1. CuSc2O (R3m), -1.5% biaxial strain in the (0001) plane: r2SCAN meta-GGA calculated band gap 0.00 eV
2. ScPO4 (P2_1/c): evGW0@r2SCAN calculated band gap 5.85 eV; vs lab value: ScPO4 (I41/amd): optical gap = 7.0 eV (single crystal, excitonic)
3. Nb5Ta (Cmmm): TPSS calculated band gap 0.00 eV
4. VInCaF6 (P312), under uniaxial strain of -2.25% in the [0001] direction: HSEsol calculated band gap 3.15 eV
5. GaPOS3 (P1), under uniaxial strain of -2.4% in the [001] direction: evGW@r2SCAN calculated band gap 5.32 eV
6. Ag2MgSiSe4 (I-42m), +3% strain along [001], no Poisson relaxation: HSE06 hybrid DFT calculated band gap 1.66 eV
7. ZnIr3 (P4/mmm): MN12-SX calculated band gap 0.00 eV
8. Zn2ScSbO6 (R3): DD-RSH-CAM calculated band gap 5.96 eV
9. InSc2YN4 (Pmm2): HSE06 hybrid DFT calculated band gap 1.82 eV
10. Ga2AlP2Sb (I-4m2): SCAN calculated band gap 0.73 eV
11. Si2C3 (C2/m): HSE06 hybrid DFT calculated band gap 1.69 eV
12. hexagonal CdTe, +1% strain along [0001], no Poisson relaxation: r2SCAN meta-GGA calculated band gap 1.15 eV; vs lab value: CdTe (wurtzite, P63mc): band gap = 1.53 eV (nanostructure, micro-photoluminescence)
13. Ru2W3Ta (Cmm2): HSE06 hybrid DFT calculated band gap 0.00 eV
14. Al2Ga2BAs5 (R3m): DD-RSH-CAM+SOC calculated band gap 0.72 eV
15. In2S3 (Imm2), +2% strain along [100], no Poisson relaxation: PBEsol+D3(BJ) calculated band gap 0.69 eV; vs lab value: unstrained In2S3 (I41/amd): band gap = 2.12 eV (powder, optical characterisation)
16. CdBeSe2 (I-42d): GW (G0W0@HSE06) calculated band gap 3.29 eV